DFT results

formula	symmetry	method	remark	result	experiment
WReSe<sub>4</sub>	P-6m2, no. 187	PBE+D3(BJ)	doubtful	cell parameter along the c axis 12.67 Å	-
TiVSi2	Pmmm	PBEsol	doubtful: it includes the strain energy of another functional's geometry	E<sub>f</sub> -0.5 eV per atom	-
InGa3O6	R3	LDA	-	computed band gap E<sub>g</sub> 2.4 eV	In0.5Ga1.5O3 (alloy, monoclinic beta-Ga2O3 type (dominant), C2/m): band gap 4.55 eV (film)
WTeO6	P4/mmm	PET-OMat-S (machine-learned potential)	without LO-TO splitting	highest phonon wavenumber at q = 0 (without LO–TO splitting) 894 cm^-1	-
ordered Hf<sub>0.5</sub>Ti<sub>0.5</sub>O<sub>2</sub>	Pmmm, no. 47	PET-MAD-S 1.6 (machine-learned potential)	-	average volume per atom 12 Å³/atom	-
TaNbN2	Imm2	PW91	-	D(E) averaged from about 0.2 eV below to about 0.2 eV above E<sub>F</sub> 0.066 states/eV per atom	-
Pb<sub>2</sub>SnZrO<sub>6</sub>	Fm-3m, no. 225	r²SCAN	-	conduction-band effective mass 0.30 m_e	-
MnTe	R-3m, no. 166	PET-OMat-S (machine-learned potential)	-	average volume per atom 24 Å³/atom	MnTe (P63/mmc): volume 25.70 Å³/atom (300 K, diffraction)